formula	space group	system	theory	remark	volume [Å^3/atom]	expt.
hexagonal CuAgRb2Te2	#187	-	GGA-PBEsol	-	32	-
rhombohedral CuSiAsTe	#160	-	GGA-PBEsol	-	23	-
monoclinic GaTiZrC	#6	1/1 superlattice	r²SCAN	-	15	-
tetragonal Cu3SrSi	#129	-	r²SCAN	-	18	-
rhombohedral Ti3Hf3Te4Se2	#155	2/2 superlattice	r²SCAN	-	21	-
HfSiC2	Pmc21	-	r²SCAN	-	13	-
tetragonal ZnRuY2C	#123	-	MACE-MPA-0 (machine-learned potential)	-	19	-
orthorhombic MoP	#62	-	PET-OMAD-S (machine-learned potential)	-	14	MoP (P-6m2): volume = 14.35 Å³/atom (diffraction)
triclinic Bi2Sn2Te3Se3	#2	2/2 superlattice	r2SCAN+rVV10	-	31	-
tetragonal GaInAg2Pt4	#123	1/1 superlattice	GGA-PBEsol	-	16	-
rhombohedral Cu3Co3Pt2	#166	1/1 superlattice	MACE-MPA-0 (machine-learned potential)	-	13	-
monoclinic HgZnCd2S4	#6	1/1 superlattice	Stillinger-Weber (force field)	-	24	-
rhombohedral WPtSe4	#166	1/1 superlattice	rev-vdW-DF2	-	22	-
monoclinic CoTi2Sb	#11	-	r²SCAN	-	17	-
3R-GaCuO2	-	-	SevenNet-l3i5 (machine-learned potential)	-	11	volume = 11.32 Å³/atom (diffraction)
ZrV2C	Cmcm	-	r²SCAN	-	13	-
Ti2SnP	P63/mmc	-	r²SCAN	-	18	-
CuAgP2N4	I-4	1 + 1 superlattice	PET-OMat-S+D3(BJ) (machine-learned potential)	-	10	-
monoclinic InAlK2Sb2	#11	4/4 superlattice	GGA-PBEsol	-	34	-
trigonal SnIr2Ge	#164	4/4 superlattice	GGA-PBEsol	-	18	-
cubic PbCoMnZr	#216	-	GGA-PBEsol	not the ground state; doubtful: the cells may be in different spin or electronic states, so their differences needn't come from the stated change	16	-
orthorhombic GaNiSc	#74	-	HSE	-	15	-
wurtzite GaP	#186	-	r2SCAN-L	-	20	GaP (F-43m): volume = 20.24 Å³/atom (diffraction)
monoclinic GaInZn2P2O2	#6	2/2 superlattice	r²SCAN	-	17	-
BaGa3Ge	I4mm	-	r²SCAN	-	23	-
HfZrB4	P6/mmm	2 + 2 superlattice	HSE	-	10	-
rhombohedral PtNb4	#166	-	r²SCAN	-	17	-
orthorhombic NiTa	#51	-	GGA-PBEsol	-	14	-
trigonal Pb2H2O2ClBr	#156	-	r²SCAN	-	19	-
4H-SnS2	-	-	rev-vdW-DF2	-	23	-
cubic ZnIrTiMg	#216	-	SG4	-	15	-
tetragonal Rh2MoTa	#123	3/3 superlattice	SevenNet-l3i5 (machine-learned potential)	-	15	-